Computed values

When unstrained HfSiO4 (I41/amd) is measured, the volume is 10.73 Å³/atom (diffraction). HfSiO4 (space group I41/amd) (-3% uniaxial strain along [110]) was studied in r2SCAN, where its V/N equals 11 A^3/atom.

NaLi$_{4}$NBr$_{2}$ (space group R-3m, No. 166) was studied in PBEsol+D3(BJ), where its m$_{e}$* equals 0.31 m0.

2H-CuAlO$_{2}$ (space group P6$_{3}$/mmc, No. 194) (-4.5% uniaxial strain along [1-100]) was studied in PET-OMAD-S (machine-learned potential), where its strain energy per atom equals 17.73 meV per atom and its σ (uniaxial, tension positive) equals -12.90 GPa.

As measured, AlF3 (R-3c) has a band gap of 11.0 eV (approximate value). Within OFR2, rhombohedral AlF$_{3}$ is found to have a calculated energy band gap of 8.2 eV.

Al$_{2}$InP$_{3}$ (space group P6$_{3}$22, No. 182) (-3.6% biaxial strain in the (10-10) plane, other dimensions held) was studied in HSE06 (remark: without LO-TO splitting), where its maximum zone-center phonon frequency (no LO-TO splitting) equals 416 cm⁻¹.

YInS3 (space group Pnma) was studied in PBEsol, where its V/N equals 21 A^3/atom.

HfFe5 (space group F-43m) (at 5 GPa) was studied in r²SCAN+SOC, where its calculated energy band gap equals 0.0 eV.

Within HSE12, HgGaBr (space group P3m1, No. 156) is found to have a calculated direct gap E$_{g}$,dir of 2.159 eV.

Within r2SCAN, In$_{3}$Ga$_{2}$As$_{2}$Bi$_{3}$ (space group R3m, No. 160) is found to have a V/N of 32 A^3/atom.

Within SevenNet-l3i5 (machine-learned potential), Al$_{6}$TeSe$_{5}$ (space group C2/m, No. 12) is found to have an enthalpy of formation of -0.3 eV per atom.

SnGe3 (space group P3m1) (-2% uniaxial strain along [11-20]) was studied in r²SCAN-L, where its electronic density of states near the Fermi level (within about 0.2 eV) equals 0.059 states/eV per atom, its strain energy per atom equals 4.041 meV per atom and its σ (uniaxial, tension positive) equals -2.019 GPa.

When unstrained MoRh (phase not stated) is measured, the band gap is 0 eV (a metal, no gap). Within r2SCAN, B19 MoRh (-1.2% uniaxial strain along [010]) is found to have a calculated energy band gap of 0.0 eV.

La2YO3 (space group P-3m1) (+1.2% biaxial strain in the (0001) plane) was studied in MACE-MPA-0 (machine-learned potential), where its strain energy per atom equals 3.164 meV per atom and its mean in-plane normal stress in the tension-positive convention equals 2.642 GPa.

K$_{2}$CN$_{2}$ (space group C2/m, No. 12) was studied in r2SCAN, where its wavenumber of the lowest-lying optical phonon at the Brillouin zone centre (negative if imaginary) equals 85.27 cm⁻¹.

NaInSe$_{2}$ (space group P-3m1, No. 164) (-3% biaxial strain in the (0001) plane, other dimensions held) was studied in HISS, where its calculated direct gap E$_{g}$,dir equals 2.690 eV.

Within r2SCAN, Rb2PtSe2 (space group Immm) is found to have a density of 5.889 g/cm³, a ⟨d$_{NN}$⟩ of 2.893 Å, an a of 3.797 Å, a unit-cell edge length b of 7.641 Å, a c-axis lattice parameter of 10.18 Å and a mean bond length between the Se site and its 2 nearest neighbours of 2.498 Å.

In the lab, MoO3 (Pnma) shows a formation enthalpy of -754.3 kJ/mol. monoclinic β-MoO$_{3}$ was studied in r2SCAN, where its enthalpy of formation equals -2.1 eV per atom.

Within r2SCAN, ordered TaSi$_{1.5}$Ge$_{0.5}$C$_{2}$ (space group I-4m2, No. 119) is found to have an electronic density of states near the Fermi level (within about 0.2 eV) of 0.525 states/eV per atom.

Al2SSe2 (space group I41md) was studied in r²SCAN+D3(BJ), where its harmonic average of the effective mass of holes over crystal directions equals 0.532 m0 and its energy per atom referenced to the Imm2 structure equals 46.74 meV per atom.

ordered InP$_{0.5}$As$_{0.25}$Sb$_{0.25}$ (space group I-4, No. 82) was studied in r2SCAN, where its enthalpy of formation equals -0.3 eV per atom.

Within r2SCAN, Cs$_{2}$SrRuO$_{6}$ (space group Fm-3m, No. 225) is found to have a V/N of 17 A^3/atom.

HfAuAl (space group P6$_{3}$/mmc, No. 194) (on the lattice of NbAuAl) was studied in SevenNet-l3i5 (machine-learned potential), where its wavenumber of the lowest-lying optical phonon at the Brillouin zone centre (negative if imaginary) equals 14.30 cm⁻¹.

Within HSE06, Y$_{3}$PS$_{2}$ (space group P-3m1, No. 164) is found to have a V/N of 21 A^3/atom.

SnS2 (space group I-42d) was studied in PBEsol, where its V/N equals 28 A^3/atom.

Within PBEsol+D3(BJ), ordered Mg$_{0.75}$Hg$_{0.25}$Se (space group P-43m, No. 215) (+2.4% biaxial strain in the (111) plane) is found to have a V/N of 27 A^3/atom.

Within PET-OMat-S (machine-learned potential), Cu2ZnPbSe4 (space group I-4) (remark: without LO-TO splitting) is found to have a maximum zone-center phonon frequency (no LO-TO splitting) of 194 cm⁻¹.

ordered SnSe$_{1.75}$S$_{0.25}$ (space group R3m, No. 160) was studied in SCAN (remark: doubtful: it includes the strain energy of another functional's geometry), where its mixing energy relative to SnS$_{2}$ and SnSe$_{2}$ in the Fd-3m structure equals 2.816 meV per atom.

Te$_{2}$As$_{2}$S (space group R-3m, No. 166) was studied in rVV10, where its elastic constant C$_{33}$ equals 42.51 GPa, its elastic constant C$_{44}$ equals 17.36 GPa and its isotropic Poisson ratio (VRH) equals 0.251.

Within SG4, HfCu$_{2}$ (space group P6/mmm, No. 191) (+2.25% biaxial strain in the (0001) plane) (remark: doubtful) is found to have a strain energy per atom of 10.16 meV per atom.

In experiments on SO2 (Aea2) at ambient pressure, the highest zone-centre phonon is 1322 cm⁻¹ (infrared absorption). SO$_{2}$ (space group P2$_{1}$, No. 4) (at 6 GPa) was studied in rVV10 (remark: without LO-TO splitting), where its maximum zone-center phonon frequency (no LO-TO splitting) equals 1201 cm⁻¹.

ordered In$_{0.8}$Al$_{0.2}$As (space group I-4m2, No. 119) (on the lattice of In4AlP5) was studied in B3PW91, where its calculated energy band gap equals 1.7 eV.

Al$_{3}$BN$_{2}$P$_{2}$ (space group P-4m2, No. 115) was studied in optB88-vdW, where its calculated direct gap E$_{g}$,dir equals 0.625 eV.